Calculated properties

cubic titanium orthosilicate in F-43m, cubic / PBE / lowest optical phonon at the zone centre (negative if imaginary): 22.83 cm⁻¹ / mean electronic relative permittivity: 2.600 / long-wavelength refractive index (mean over directions): 1.612 / birefringence (extraordinary less ordinary index): 0.000
tetragonal Al2CuAg in P4/mmm, tetragonal / PBE / density: 6.118 g/cm³ / mean distance to the nearest neighbour: 2.674 Å / lattice constant a: 2.863 Å / lattice constant c: 7.464 Å / mean distance from the Ag site to its 8 nearest neighbours: 2.884 Å
NbSe2F in Amm2 / revTPSS / calculated band gap: 0.0 eV
hexagonal ordered Ba0.5Sr0.5MnO3 in P63/mmc, hexagonal, (0001) plane strained biaxially by +3% / HSEsol (remark: not the ground state) / calculated band gap: 2.3 eV
monoclinic VTi2HfO8 in Pm, monoclinic / BLYP / largest spin moment on one atom: 0.981 μB
Pb2MoO5 in C2/m, +1% uniaxial strain along [100] / PET-MAD-S 1.6 (machine-learned potential) / volume: 18 Å³ per atom [measured: unstrained Pb2MoO5 (C2/m): volume = 17.19 Å³/atom (293 K, diffraction)]
monoclinic GaIn2As2Sb in Cm, monoclinic / PET-OMat-S (machine-learned potential) / volume: 30 Å³ per atom
trigonal Al3P2As in P3m1, trigonal / revPBE+D3(BJ) / formation energy: -0.5 eV per atom